Calculated properties

When SrPtAl (space group No. 187) is calculated with r2SCAN, the K0 is 64 GPa.
We ran r2SCAN on FeCoSi4 (space group No. 123) (spin-restricted) and found that its K0 is 194 GPa.
We ran r2SCAN on titanium monohydride (TiH) (space group No. 225) and found that its K0 is 148 GPa.
When MnFe4SiB2 (space group No. 140) is calculated with r2SCAN, the K0 is 206 GPa.
When ZrTiVMn3 (space group P63mc) is calculated with LDA, the K0 is 220 GPa.
We ran r2SCAN on Y5Cu6 (space group Cmmm) and found that its K0 is 72 GPa.
When VSCl (space group I41md) is calculated with r²SCAN+rVV10, the K0 is 49 GPa.
We ran r2SCAN on BeAl2SiP4 (space group No. 82) and found that its K0 is 94 GPa.
We ran r²SCAN+U on iron(II) oxide (FeO) (space group No. 15) and found that its K0 is 160 GPa. In experiments on FeO (Fm-3m), the bulk modulus is 155 GPa (298 K).
We ran LDA on Li5Mn3Fe2N5 (space group No. 31) and found that its K0 is 128 GPa.
When Ca2ZrS4 (space group No. 62) is calculated with r²SCAN+rVV10, the K0 is 65 GPa.
We ran r2SCAN on Mn6PtSi (space group No. 187) and found that its K0 is 98 GPa.
We ran r²SCAN+U+rVV10 on NaMn3O6 (space group Cmcm) and found that its K0 is 71 GPa.
When NaCaNb3W3O18 (space group No. 164) is calculated with r2SCAN, the K0 is 76 GPa.
When CrTiN2 (space group R-3m) is calculated with r2SCAN, the K0 is 280 GPa.
We ran PBEsol on MgCo4NiSi2 (space group No. 123) and found that its K0 is 209 GPa.
We ran r2SCAN on Zr2SnSb3 (space group No. 115) and found that its K0 is 91 GPa.
When NaMnNbO3 (space group No. 156) is calculated with r²SCAN+U, the K0 is 142 GPa.
We ran r2SCAN on CaZnS2 (space group No. 36) and found that its K0 is 62 GPa.
We ran r²SCAN+rVV10 on Bi2Te (space group No. 164) and found that its K0 is 35 GPa.
When BaLa4Si3O13 (space group No. 173) is calculated with r2SCAN, the K0 is 121 GPa.
We ran r2SCAN on MnFeSe2 (space group No. 122) and found that its K0 is 55 GPa.
We ran r2SCAN on Zn4SnGe4As6Te (space group No. 216) and found that its K0 is 63 GPa.
When half-Heusler ZrNiGe is calculated with r2SCAN, the K0 is 150 GPa.
When Fe2GaO4 (space group No. 76) is calculated with r²SCAN+U, the K0 is 195 GPa.
When BiSe2 (space group C2/m) is calculated with r²SCAN+D4, the K0 is 22 GPa.
We ran r2SCAN on V3CrGa2N2 (space group No. 156) and found that its K0 is 161 GPa.
We ran r2SCAN on GeSe (space group P213) and found that its K0 is 15 GPa. When GeSe (Pnma) is measured, the bulk modulus is 37.9 GPa.
When Cs4HgCdAsP (space group No. 160) is calculated with r2SCAN, the K0 is 14 GPa.
When Fe6PdCuAl8 (space group No. 123) is calculated with r2SCAN, the K0 is 131 GPa.
We ran r²SCAN+U on TiNbF6 (space group No. 2) and found that its K0 is 8 GPa.
We ran r2SCAN on Nb2V5MnSiB4 (space group No. 108) and found that its K0 is 252 GPa.